{"compound": "SmO(OH)", "space_group": "P21, #4", "method": "r²SCAN", "density ρ [g/cm³]": 6.36, "energy above the lowest-energy combination of other phases [meV per atom]": -27}
{"compound": "Ca6Tl5F2", "space_group": "I4/mmm, #139", "method": "r²SCAN+rVV10", "E_f [eV/atom]": -1.38}
{"compound": "BaCo2Ge2O7", "space_group": "Cmcm, #63", "method": "r²SCAN", "K0 [GPa]": 87, "shear modulus G [GPa]": 20, "Young's modulus [GPa]": 57}
{"compound": "LiSi6As3", "space_group": "Cc", "method": "r²SCAN", "magnetization M [μ_B/atom]": 0.00}
{"compound": "K2NiF4-type K2MgF4", "method": "r²SCAN", "density ρ [g/cm³]": 2.86, "energy above the lowest-energy combination of other phases [meV per atom]": -2, "measured": "density 2.88 g/cm³ (pycnometry)"}
{"compound": "SnSeS", "space_group": "P-3m1, #164", "method": "HSE", "theoretical band gap Eg [eV]": 1.28, "measured": "SnSeS (alloy, P-3m1): band gap 1.59 eV (nanostructure, diffuse reflectance)"}
{"compound": "Sr2CuNS", "space_group": "P4/mmm, #123", "method": "r²SCAN", "average volume per atom [Å³/atom]": 20.3}
{"compound": "ZrMo4Tc4", "space_group": "I4/mmm, #139", "method": "r²SCAN", "E_f [eV/atom]": -0.01}
{"compound": "CuZn3GaS5", "space_group": "C2221, #20", "method": "r²SCAN", "density ρ [g/cm³]": 4.24, "energy above the lowest-energy combination of other phases [meV per atom]": 3, "atomisation energy per atom [eV/atom]": 3.46}
{"compound": "In5Sn3", "space_group": "P21/m, #11", "method": "r²SCAN", "E_f [eV/atom]": 0.04}
{"compound": "TaSbO4", "space_group": "C2/c, #15", "method": "a calculation of effective masses (r²SCAN on HSE06's structure, without spin-orbit coupling)", "r²SCAN mean hole effective mass mh* [mₑ]": 0.68, "m*_DOS,e [mₑ]": 0.88, "lightest principal electron mass [mₑ]": 0.34, "largest principal value of the conduction-band effective mass tensor [mₑ]": 6.30, "splitting between the lowest and next conduction bands at the conduction band minimum [eV]": 0.82, "valence-band DOS effective mass [mₑ]": 0.93}
{"compound": "MgS2", "space_group": "P-421m, #113", "method": "r²SCAN", "theoretical band gap Eg [eV]": 2.23}
{"compound": "SrCaGa2Si2", "space_group": "P-6m2, #187", "method": "r²SCAN", "E_f [eV/atom]": -0.54}
{"compound": "thallium monofluoride", "space_group": "Fm-3m, #225", "method": "the Bethe-Salpeter equation (on r²SCAN's bands)", "BSE binding energy of the lowest singlet exciton [eV]": 0.228, "first bright exciton energy above S1 [meV]": 0.000, "first bright exciton's total oscillator strength [per nm³]": 2.12}
{"compound": "Ba2H3I", "space_group": "P-3m1, #164", "method": "r²SCAN", "density ρ [g/cm³]": 4.71, "energy above the lowest-energy combination of other phases [meV per atom]": -13, "atomisation energy per atom [eV/atom]": 3.11}
{"compound": "Ba2Rh3PdH", "space_group": "R3m, #160", "method": "PBEsol with the coupling to phonons", "γ [mJ/(mol K²)]": 12.01}